Calculated properties

defect chalcopyrite ZnGa2S4 in I-4, Cd substituting for Zn, 1 in 5 by r2SCAN -> theoretical widest gap near the Fermi level 2.891 eV, theoretical gap between filled and empty levels 2.891 eV
tetragonal potassium chloroplatinite in P4/mmm, V_Cl×, 28-atom cell by HSE03 -> theoretical widest gap near the Fermi level 2.003 eV, theoretical gap between filled and empty levels 2.003 eV, net spin moment of the cell 1 μB, largest spin moment on one atom 0.632 μB
Zn<sub>6</sub>S<sub>5</sub>Se in P3m1, sulfur-site phosphorus (P<sub>S</sub>) (site 5 of 5), sublattice concentration 1/20 by r2SCAN (remark: doubtful: the moment doesn't fit the electron count, so bands are partly filled on this k-mesh) -> theoretical widest gap near the Fermi level 2.119 eV, theoretical gap between filled and empty levels 0.000 eV
MgTe in I4/mmm, Sb substituting for Mg, under +1.5% of biaxial strain in the (001) plane, 12.5% Sb by HSE06 -> theoretical widest gap near the Fermi level 0.574 eV, theoretical gap between filled and empty levels 0.000 eV [measured: undoped MgTe (F-43m): band gap = 3.5 eV (quoted in the Experimental column of Table 1)]
ScGaO<sub>3</sub> in R3c by HSE06+D3(BJ)-ATM -> theoretical widest gap near the Fermi level 5.704 eV, theoretical gap between filled and empty levels 5.704 eV
TiSi<sub>4</sub>C<sub>5</sub> in R3m, neutral titanium antisite on the silicon site (Ti<sub>Si</sub>) (site 2 of 4), calculated in a cell of 40 atoms by PBEsol -> theoretical widest gap near the Fermi level 1.131 eV, theoretical gap between filled and empty levels 1.131 eV
In<sub>2</sub>ScGaO<sub>6</sub> in R3 by HSE06 -> theoretical widest gap near the Fermi level 4.039 eV, theoretical gap between filled and empty levels 4.039 eV
Si<sub>3</sub>GeO<sub>8</sub> in Cmmm, silicon-site gallium (Ga<sub>Si</sub>) (site 2 of 2), sublattice concentration 1/6 by mBJ -> theoretical widest gap near the Fermi level 5.452 eV, theoretical gap between filled and empty levels 0.000 eV